First-principles data

At the PBE0 level, cubic ZrO2 (space group Fm-3m) (at 6 GPa) shows a calculated minimum direct band gap of 6.304 eV. When ZrO2 (monoclinic, P21/c) at ambient pressure is measured, the smallest direct gap is 5.3 eV (electron energy loss spectroscopy).
At the HSE06@PBE level, γ-indium(III) selenide (space group P61) shows a calculated minimum direct band gap of 1.819 eV. In experiments on it, the band gap is 1.81 eV (γ).
According to DFT (r2SCAN), strontium lead titanium oxide (SrPbTi2O6) (space group Pmm2) (+2.4% biaxial strain in the (100) plane, other dimensions held) has a calculated minimum direct band gap of 2.547 eV.
According to PBE0@PBE, Zr3GeO8 (space group Immm) (+2% uniaxial strain along [010], other dimensions held) has a calculated minimum direct band gap of 4.550 eV.
At the hybrid DFT (HSE06) level, zinc-blende GaAs (space group F-43m) shows a calculated minimum direct band gap of 1.399 eV. In experiments on it, the band gap is 1.35 eV (direct).
According to DFT (r2SCAN), yttrium niobate (YNbO4) (space group P21/c) has a calculated minimum direct band gap of 2.576 eV. In experiments on YNbO4 (C2/c), the optical gap is 4.1 eV (absorbance spectrum).
According to HSE06@PBE, InBiC3N6 (space group R3c) has a calculated minimum direct band gap of 3.637 eV.
According to HSE06@PBE, CsHClF (space group Ima2) (-0.5% biaxial strain in the (010) plane) has a calculated minimum direct band gap of 6.650 eV.
According to HSE06@PBE, calcium stannate (CaSnO3) (space group Pm-3m) (on the lattice of PbSnO3) has a calculated minimum direct band gap of 3.378 eV.
According to DFT (PBE), magnesium tin sulfide (Mg2SnS3) (space group Immm) has a calculated minimum direct band gap of 1.227 eV.
At the PBE0 level, Sc2LaAlO6 (space group R3) shows a calculated minimum direct band gap of 6.745 eV.
At the rSCAN level, In2GaAlO6 (space group P-6m2) (-2% biaxial strain in the (11-20) plane) shows a calculated minimum direct band gap of 2.922 eV.
According to HSEsol, TiSn3S8 (space group R-3m) (on the lattice of ZrSn3S8) has a calculated minimum direct band gap of 1.302 eV.
At the B3LYP level, cadmium zinc oxide (CdZnO2) (space group R3m) shows a calculated minimum direct band gap of 1.704 eV.
At the HSE06@PBE level, zinc cadmium oxide (Zn2CdO3) (space group Cmc21) (+2% biaxial strain in the (001) plane) shows a calculated minimum direct band gap of 1.834 eV.
According to vdW-DF, MgCdGe2P4 (space group I-4) (+2.4% biaxial strain in the (001) plane, other dimensions held) has a calculated minimum direct band gap of 1.118 eV.
At the PBE0@PBE level, Mo2S3Se (space group Pm) shows a calculated minimum direct band gap of 2.363 eV.
According to GW (G₀W₀@PBE), Cd2ZnS2Se (space group P3m1) has a calculated minimum direct band gap of 1.177 eV.
According to HSE06@PBE, 3R-molybdenum ditelluride has a calculated minimum direct band gap of 1.591 eV. When MoTe2 (P63/mmc) is measured, the smallest direct gap is 1.06 eV (spectroscopic ellipsometry).
According to HSE06@PBE, gallium aluminum arsenide (Ga7AlAs8) (space group P3m1) has a calculated minimum direct band gap of 1.309 eV.
According to DFT (r2SCAN), Ba2Cd2BiAsF2 (space group P4mm) has a calculated minimum direct band gap of 0.793 eV.
At the DFT (PBEsol) level, strontium zirconium titanium oxide (Sr2ZrTiO6) (space group Fm-3m) shows a calculated minimum direct band gap of 2.411 eV.
According to HSE06@PBE, strontium lead zirconium oxide (SrPbZr2O6) (space group Pmm2) (on the lattice of BaPbZr2O6) has a calculated minimum direct band gap of 4.777 eV.
At the PBE+D2 level, zirconium titanium selenide (ZrTiSe4) (space group P-4m2) (remark: doubtful: the gap is so narrow that the bands may be crossed or inverted) shows a calculated minimum direct band gap of 0.117 eV.
At the HSE06@PBE level, indium gallium aluminum sulfide (In2GaAlS6) (space group P-6m2) shows a calculated minimum direct band gap of 1.312 eV.
At the HSE06@PBE level, aluminum tantalate (AlTaO4) (space group C2/m) (-1.5% uniaxial strain along [010]) shows a calculated minimum direct band gap of 6.443 eV.
According to DFT (PBEsol), Ge4SSe2Te (space group Pm) (+1.5% biaxial strain in the (001) plane) has a calculated minimum direct band gap of 0.761 eV.
At the DFT (PBEsol) level, zinc-blende cadmium sulfide (-2% biaxial strain in the (001) plane) shows a calculated minimum direct band gap of 0.966 eV. Measurements on unstrained CdS (sphalerite, F-43m) find a band gap of 2.42 eV (298 K).
According to HSE06@PBE, gallium aluminum nitride (Ga3AlN4) (space group P-43m) (+1% uniaxial strain along [111]) has a calculated minimum direct band gap of 3.567 eV. In the lab, Ga3AlN4 (alloy, P63mc) shows a band gap of 3.95 eV (film, 106 nm, 300 K, spectroscopic ellipsometry).
According to hybrid DFT (HSE06), an isolated sheet of GeBi2Te4 (+2% biaxial strain in its plane) has a calculated minimum direct band gap of 0.831 eV.
According to PBE+D4, CsAuBr2Cl (space group Cm) has a calculated minimum direct band gap of 0.345 eV.
At the HSE06@PBE level, lithium metaborate (LiBO2) (space group I-42d) shows a calculated minimum direct band gap of 9.273 eV. Measurements on LiBO2 (P21/c) find an optical gap of 7.56 eV (vacuum-UV transmission cutoff).